First-principles data

MS-PBEl run on Zr5Li in P4/mmm finished: cell volume per atom = 22.4 Å3/atom
mBEEF run on tetragonal Ga2SbS4 in I4/m, No. 87, (001) biaxial strain, ε = +1.6% finished: cell volume per atom = 26.3 Å3/atom
EAM (force field) run on cubic CuPd6Pt in Fm-3m, No. 225 finished: cell volume per atom = 14.3 Å3/atom
r2SCAN0+SOC run on rhombohedral ordered Rb0.5K0.5Br in R-3m, No. 166 finished: cell volume per atom = 38.5 Å3/atom
SOGGA run on monoclinic MgNi4Sb in C2/m, No. 12 finished: cell volume per atom = 12.7 Å3/atom
r2SCAN+rVV10 run on Sc3Ru2Au in Cmmm finished: cell volume per atom = 16.9 Å3/atom
r2SCAN run on Mg4RhNi in I422 finished: cell volume per atom = 17.6 Å3/atom
LDA run on orthorhombic CdMgSeTe in I212121, No. 24 finished: cell volume per atom = 29.2 Å3/atom
MACE-MPA-0 (machine-learned potential) run on orthorhombic In5ZrMg2 in C222, No. 21 finished: cell volume per atom = 23.5 Å3/atom
HSE06 run on tetragonal CuMn in P4/mmm, No. 123 finished: cell volume per atom = 14.2 Å3/atom
MACE-MPA-0 (machine-learned potential) run on monoclinic PbSnGe2CSi3 in Pm, No. 6 (remark: doubtful: it relaxed to a cell whose proportions differ from the given one's by over 8%) finished: cell volume per atom = 22.0 Å3/atom
r2SCAN run on tetragonal BaO2 in I4/mmm, No. 139, under uniaxial strain of -2% in the [100] direction finished: cell volume per atom = 16.5 Å3/atom [lab value: unstrained BaO2 (I4/mmm): volume = 16.52 Å³/atom (diffraction)]
LDA run on rhombohedral ordered HgSe0.8Te0.2 in R3m, No. 160, under uniaxial strain of +1.2% in the [0001] direction finished: cell volume per atom = 29.5 Å3/atom
PET-OMat-S (machine-learned potential) run on La2RuPd in Amm2 finished: cell volume per atom = 24.6 Å3/atom
LAK run on tetragonal PtCoSi4 in P4/mmm, No. 123, 12 GPa finished: cell volume per atom = 13.4 Å3/atom
r2SCAN run on Rh2PtIn in P4/mmm finished: cell volume per atom = 15.4 Å3/atom
r2SCAN run on tetragonal Al2CuPt2Ru in P-4m2, No. 115 finished: cell volume per atom = 16.6 Å3/atom
MS1 run on tetragonal V3B2 in P4/mbm, No. 127 finished: cell volume per atom = 9.8 Å3/atom [lab value: volume = 10.02 Å³/atom (diffraction)]
PBEsol run on tetragonal AgZn5 in P4/mmm, No. 123 finished: cell volume per atom = 14.5 Å3/atom
PBEsol run on tetragonal Si5C in I-4m2, No. 119, 10 GPa finished: cell volume per atom = 15.2 Å3/atom
MACE-MPA-0 (machine-learned potential) run on tetragonal ZrCdK2O4 in I-4, No. 82 (remark: doubtful: it relaxed to a cell whose proportions differ from the given one's by over 8%) finished: cell volume per atom = 19.9 Å3/atom
LDA run on TiO in P-62m, -1.6% biaxial strain in the (10-10) plane finished: cell volume per atom = 9.6 Å3/atom [lab value: unstrained TiO (Fm-3m): volume = 9.89 Å³/atom (diffraction)]
r2SCAN run on In2GaAsPSb in Cm finished: cell volume per atom = 27.5 Å3/atom
PBEsol+D3 run on Mg3ZnSe3Te in Cm finished: cell volume per atom = 26.6 Å3/atom